Computed values

Experiment gives LaAlO3 (R-3c) a band gap of 5.6 eV (perovskite). Within HSE06@PBE, rhombohedral LaAlO₃ (R3̄c) is found to have a calculated band gap Eg of 5.84 eV. An atomically thin sheet of NbMoReS₆ (Cm) (1L) was studied in PBE0, where its calculated band gap Eg equals 2.33 eV. Within DFT (PBEsol), neutral lithium at an interstitial site (Liᵢ) in alpha-PbO2-type TiO₂ (24 atoms per supercell) is found to have a total spin moment per cell of 0.934 μ_B and a maximum atom-resolved spin moment of 0.130 μ_B. Within PBE+D3(BJ), a BeHgZnTe₃(010) slab (Cm) (6.4 Å thick layer) is found to have a calculated band gap Eg of 1.65 eV. In experiments on Na3AlP2 (Ibam), the volume is 22.63 Å³/atom (diffraction). Within DFT (PBEsol), Na₃AlP₂ (Ibam) is found to have an atomic volume of 22.3 Å3/atom. a ScVAlAs(100) slab (Pmn2₁) (3.7 Å thick layer) was studied in DFT (PBEsol), where its work function φ equals 4.09 eV. Ba₃SrTa₂O₉ (P3̄m1) was studied in PW91, where its ΔHf equals -3.10 eV/atom. Within r2SCAN+rVV10, a CoNiF₄(010) slab (Cmmm) (6.7 Å thick layer) is found to have a maximum atom-resolved spin moment of 2.787 μ_B. Within DFT (PBE), the (11-20) surface of Ge3C (P63mc) (5.5 Å film) is found to have a surface energy σ of 0.63 J m-2. a CaBrCl(110) slab (P2/m) (3.5 Å thick layer) was studied in DFT (LDA), where its VBM depth below vacuum equals 6.37 eV. ordered Ge₀.₂₅Si₀.₇₅ (R3m) was studied in DFT (PBE), where its atomic volume equals 21.3 Å3/atom. Within DFT (PBEsol), ordered Ni₆Al₀.₅Ga₀.₅Si (I4/mmm) (remark: doubtful) is found to have a DOS within ~0.4 eV of EF of 0.715 states/eV per atom. A neutral germanium-on-selenium antisite defect (GeSe) in SnGe₂SeTe₂ (P3m1) (24-atom supercell, referenced to the pure elements) was studied in DFT (r2SCAN) (remark: doubtful), where its formation enthalpy equals 1.64 eV. ordered AlAs₀.₅Sb₀.₅ (R3m) was studied in HSE06@PBE, where its calculated lowest direct bandgap equals 0.958 eV. A neutral Cu interstitial in Cs2HgGeCl6 (Amm2) (30-atom cell) was studied in DFT (r2SCAN), where its DOS within ~0.4 eV of EF equals 0.050 states/eV per atom. Zr2HfTiGe4Si4 (C2) was studied in DFT (PBEsol), where its atomic volume equals 16.3 Å3/atom. Within DFT (PBEsol), a neutral vacant calcium site (VCa) in MgCu2-type CaAl₂ (24 atoms per supercell) is found to have a DOS within ~0.4 eV of EF of 0.540 states/eV per atom. TiW2CN2 (P-6m2) was studied in DFT (PBEsol), where its C33 equals 868.8 GPa, its C44 equals 251.8 GPa, its νH equals 0.204, its longitudinal acoustic velocity (polycrystalline average) equals 7.546 km s⁻¹, its transverse elastic wave velocity in the polycrystal equals 4.600 km s⁻¹ and its θD^el equals 704.0 K. an ordered Sn₀.₂₅Ge₀.₇₅(112̄0) slab (R3m) (d_slab = 6.4 Å, hydrogen termination) was studied in r2SCAN+D3(BJ)-ATM, where its calculated lowest direct bandgap equals 1.449 eV. Within DFT (LDA), ordered Sn₀.₁₂₅Si₀.₃₇₅Ge₀.₅ (P4̄3m) is found to have a ΔHf of 0.06 eV/atom. Within DFT (r2SCAN), a neutral Sb vacancy in BaMn2Sb2 (I4/mmm) (25-atom cell) is found to have a total spin moment per cell of 1 μ_B and a maximum atom-resolved spin moment of 4.256 μ_B. Vanadium-site cobalt (Co_V) in VNbS₄ (P6̄m2) (on 1 of 4 sublattice sites) was studied in SevenNet-0 (machine-learned potential) (remark: doubtful: it includes the strain energy of another functional's geometry), where its substitution energy E_sub equals 2.11 eV. Within PBE0, ordered AcOBr₀.₂₅Cl₀.₇₅ (I4mm) (remark: doubtful: it includes the strain energy of another functional's geometry) is found to have a formation energy referenced to the P4/nmm phases of AcOCl and AcOBr of 5.104 meV/atom. An atomically thin sheet of ordered Sn₀.₅Si₀.₂₅Ge₀.₂₅Se₂ was studied in PBEsol+D3(BJ), where its electron affinity χ equals 5.51 eV. TiCo₅ (R32) was studied in MEAM (force field), where its atomic volume equals 11.5 Å3/atom. Within DFT (LDA), a La₃LuO₆(010) slab (Cm) (3.8 Å thick layer) is found to have an electron affinity χ of 1.69 eV. Within PW91, a neutral mercury self-interstitial (Hgᵢ) in Ba₂Pd₇Hg₃O₁₄ (C2/m) (26-atom supercell, referenced to the pure elements) (remark: doubtful: it includes the strain energy of another functional's geometry) is found to have a formation enthalpy of 1.01 eV. rocksalt ScBi (Fm3̄m) was studied in DFT (PBE), where its calculated band gap Eg equals 0.00 eV. Within DFT (PBEsol), a neutral niobium-on-tantalum antisite defect (NbTa) in TiTaNb₂C₂ (P3m1) (24-atom supercell, referenced to the pure elements) is found to have a formation enthalpy of 0.15 eV. An atomically thin sheet of 2H-WSSe (4 layers thick) was studied in PBE+D3(BJ), where its cleavage energy equals 0.68 J m-2. Within DFT (PBE), a sheet of AgP2VSe6 (C2) (2 layers) is found to have a VBM depth below vacuum of 4.98 eV. A neutral vacant hafnium site (VHf) (site 1 of 3) in ordered Hf₁.₅Zr₀.₅NbN₃ (P3m1) (36-atom supercell, referenced to the pure elements) was studied in SevenNet-0 (machine-learned potential), where its formation enthalpy equals 2.32 eV.